First-principles data

YCuC (P4_2/mmc) / DFT (PBEsol) / average volume per atom 15.4 Å3/atom
c-Hf3N4, Ni dopant on a Hf site, 1 in 12 / r2SCAN+rVV10 (remark: doubtful: the moment doesn't fit the electron count, so bands are partly filled on this k-mesh) / cell spin magnetic moment 1.217 μB / maximum local spin moment 1.016 μB
PdTl2 (I4/mcm) / hybrid DFT (HSE06) / mean density of states in a window of roughly ±0.4 eV centred on EF 0.339 states/eV per atom
BeZnSe2 (Pna2_1), Bi dopant on a Se site (site 1 of 2), 1 in 16 / DFT (r2SCAN) / cell spin magnetic moment 1 μB / maximum local spin moment 0.185 μB
Hf2TiSnS8 (C2/m), atomically thin sheet, 2 layers / DFT (r2SCAN) / VBM depth below vacuum 6.68 eV
TaPd3 (P6_3/mmc) / DFT (r2SCAN) / mean density of states in a window of roughly ±0.2 eV centred on EF 0.461 states/eV per atom
W (Pm-3n), substitutional Si atom (12-fold site), 1 in 32 / TPSS (remark: doubtful: it includes the strain energy of another functional's geometry) / substitutional energy -0.02 eV
Ag2CdSiS4 (I-42m) / hybrid DFT (HSE06) / computed minimum direct band gap 2.256 eV; vs experiment: Ag2CdSiS4 (Pmn21): band gap 2.56 eV (powder, diffuse reflectance)
Rb5CoTeO2 (P4/mmm), Cs dopant on a Rb site (10-fold site), 1 in 20 / DSH / computed energy separation between the highest filled and lowest empty states 1.542 eV / cell spin magnetic moment 8 μB / maximum local spin moment 2.335 μB
TcF2Cl2 (Cmmm), neutral Tc on the Cl site, 30-atom cell, from the pure elements / DFT (r2SCAN) (remark: doubtful: it includes the strain energy of another functional's geometry) / formation enthalpy 2.68 eV
MgInGaO4 (Imma), Zn substituting for In, 1 in 4 / hybrid DFT (HSE06) / computed largest Eg near the Fermi energy 2.799 eV / cell spin magnetic moment 1 μB / maximum local spin moment 0.255 μB
PtCoO2 delafossite, Ni dopant on a Co site, 25% Ni / DFT (PBEsol) / DOS spin polarization near EF 35.58 % / cell spin magnetic moment 1.319 μB / maximum local spin moment 0.922 μB
ordered VSnS2.5Se1.5 (Cm) / rVV10 / net magnetic moment μ 0.06 μ_B/atom
SrPtIn (P-62m) / hybrid DFT (HSE06) / computed bandgap energy 0.00 eV
ordered Hf0.5Ti0.5In0.5Al0.5 (P4mm), neutral Ti on the Hf site, 32-atom cell / DFT (r2SCAN) / mean density of states in a window of roughly ±0.4 eV centred on EF 0.710 states/eV per atom
CaNi2Cu4 (101) surface (I4/mmm), 7.6 Å film / DFT (PBEsol) / surface energy σ 1.81 J/m2
Cu2InSeS2 (Cc), (010) surface, 17.4 Å film / DFT (r2SCAN) / mean density of states in a window of roughly ±0.2 eV centred on EF 0.562 states/eV per atom
Sc5Sb3S (P6_3/mcm) / r2SCAN+SOC / enthalpy of formation -1.30 eV atom⁻¹
ZrTa3C4 (I4/mmm), neutral Ta monovacancy (site 1 of 2), 40-atom cell, from the pure elements / DFT (r2SCAN) (remark: doubtful) / formation enthalpy 4.68 eV
1T-ZrTe2 (P-3m1), Cu dopant on a Zr site, 1 in 9 / DFT (LDA) / mean density of states in a window of roughly ±0.4 eV centred on EF 0.400 states/eV per atom
TaPd2Cu (I4/mmm) / PET-OMAD-S (machine-learned potential) / average volume per atom 14.3 Å3/atom
Zr3S3Se2Te (P3m1), P dopant on a Se site (site 2 of 2), 7.14% P / optB88-vdW / mean density of states in a window of roughly ±0.4 eV centred on EF 0.173 states/eV per atom
Ga3PSb2 (R3), neutral Sb monovacancy (site 2 of 2), 24-atom cell, from the pure elements / SevenNet-0 (machine-learned potential) / formation enthalpy 1.27 eV
CrPdAg2 (P4/mmm) / DFT (r2SCAN) / net magnetic moment μ 1.10 μ_B/atom
Ta5Si3 (Fmmm), Sn dopant on a Si site (site 1 of 3), 1 in 12 / r2SCAN+rVV10 (remark: doubtful: it includes the strain energy of another functional's geometry) / substitutional energy 1.62 eV
SrMn2F6 (C2/m), Cr dopant on a Mn site, 1 in 8 / DFT (PBEsol) (remark: not the ground state) / cell spin magnetic moment 39 μB / maximum local spin moment 4.290 μB
AuSn5P4 (100) surface (I4/mmm), 7.8 Å film / hybrid DFT (HSE06) / mean density of states in a window of roughly ±0.2 eV centred on EF 0.300 states/eV per atom
MoTlO4 (Cmmm) / DFT (r2SCAN) / mean density of states in a window of roughly ±0.4 eV centred on EF 0.091 states/eV per atom / DOS spin polarization near EF 87.71 % / maximum local spin moment 0.883 μB
ScAsTe (P4/nmm), (100) surface, 9.7 Å film / HSE12s+SOC (remark: doubtful: this k-mesh is coarse for a metal) / WF 4.84 eV
Mg2NiCu (Fm-3m), Au substituting for Cu, 1 in 8 / WC / mean density of states in a window of roughly ±0.4 eV centred on EF 0.439 states/eV per atom
ordered LaAl0.25Ga0.75 (C2/m) / DFT (PBEsol) / mean density of states in a window of roughly ±0.4 eV centred on EF 0.634 states/eV per atom / VRH shear modulus G 36.27 GPa / Hill Young's modulus EH 90.77 GPa / maximum zone-centre vibrational frequency of the computational cell 262.2 cm-1 / enthalpy of mixing ΔH_mix from the Cmcm end members LaAl and LaGa -15.97 meV atom⁻¹ / ν (Hill average) 0.251
Ba4Sr2Ca3 (010) surface (C2/m), 7.0 Å film / DFT (r2SCAN) / surface energy σ 0.38 J/m2